{"formula": "Hf₂MnRh", "sg": "P4/mmm", "case": "under uniaxial strain of +1.6% in the [110] direction, other dimensions fixed", "xc": "DFT-r2SCAN", "average nearest-neighbor distance ⟨dNN⟩ [Å]": 2.744, "minimum distance from Mn to its nearest neighbors [Å]": 2.723, "d_max from Mn to its first coordination shell [Å]": 2.753}
{"formula": "Ge₂N₂O", "sg": "Cmc2₁", "case": "[010] axis strained uniaxially by +3%", "xc": "DFT-r2SCAN", "d_max from O to its first coordination shell [Å]": 1.758, "strain averaged over the two transverse directions [%]": -0.457}
{"formula": "NbCoNiAl", "sg": "F4̄3m", "xc": "optB86b-vdW", "DOS near EF (about ±0.2 eV) [states/eV per atom]": 1.006, "average electron speed at the Fermi level [10⁵ m/s]": 2.112, "spin polarization near the Fermi level [%]": -22.86, "maximum spin magnetic moment on a single atom [μ_B]": 0.506}
{"formula": "LiO", "sg": "P4₂/mnm", "case": "P = 6 GPa", "xc": "DFT-r2SCAN", "remark": "without LO-TO splitting", "highest optical phonon frequency at Γ [cm⁻¹]": 885, "lab value": "LiO (P63/mmc) at ambient pressure: highest zone-centre phonon = 790 cm⁻¹ (powder, Raman)"}
{"formula": "half-Heusler NbRuSb", "sg": "F4̄3m", "case": "-1.2% biaxial strain parallel to (001)", "xc": "MACE-MPA-0 (machine-learned potential)", "strain energy Es [meV/atom]": 6.652, "average of the two in-plane principal stresses (tension taken as positive) [GPa]": -4.566}
{"formula": "SrTiSi₂O₇", "sg": "Cmcm", "case": "[001] axis strained uniaxially by +1.5%", "xc": "DFT (LDA)", "strain energy Es [meV/atom]": 2.096, "uniaxial stress σ (positive in tension) [GPa]": 3.826}
{"formula": "Sc4SnN2Se", "sg": "P-6m2", "xc": "HISS", "computed VBM–CBM gap [eV]": 0.00}
{"formula": "Ti₄RuPd", "sg": "P4/mmm", "case": "-2% biaxial strain parallel to (001)", "xc": "MS-PBEl", "strain energy Es [meV/atom]": 11.88, "average of the two in-plane principal stresses (tension taken as positive) [GPa]": -4.933}
{"formula": "PdAu₅", "sg": "Cmmm", "xc": "DFT-r2SCAN", "lowest zone-centre optic mode frequency (negative when imaginary) [cm⁻¹]": 66.57}
{"formula": "HfRuCoAl", "sg": "F4̄3m", "xc": "DFT-HSE06", "remark": "doubtful", "computed minimum direct band gap [eV]": 0.598}
{"formula": "Ga₂Al₃Bi₅", "sg": "I4̄m2", "xc": "DFT-PBEsol", "computed VBM–CBM gap [eV]": 0.00}
{"formula": "M-YTaO₄", "case": "[100] axis strained uniaxially by +2%", "xc": "r²SCAN+SOC", "strain energy Es [meV/atom]": 2.681, "uniaxial stress σ (positive in tension) [GPa]": 3.291}
{"formula": "KRb3AuICl2", "sg": "Pm", "xc": "SOGGA", "remark": "doubtful", "reciprocal of the direction-averaged inverse hole effective mass [m₀]": 2.232}
{"formula": "B3 BeSe", "case": "(001)-plane biaxial strain: +1%, cell clamped out of plane", "xc": "DFT (LDA)", "computed VBM–CBM gap [eV]": 2.36, "lab value": "unstrained BeSe (F-43m): band gap = 4.2 eV"}
{"formula": "HfCoNiGa", "sg": "Imm2", "xc": "PET-OMat-S (machine-learned potential)", "cell volume per atom [A^3/atom]": 13.9}
{"formula": "Ru5Ge", "sg": "P2/m", "case": "-1% uniaxial strain along [010]", "xc": "DFT-r2SCAN", "lowest zone-centre optic mode frequency (negative when imaginary) [cm⁻¹]": 55.57}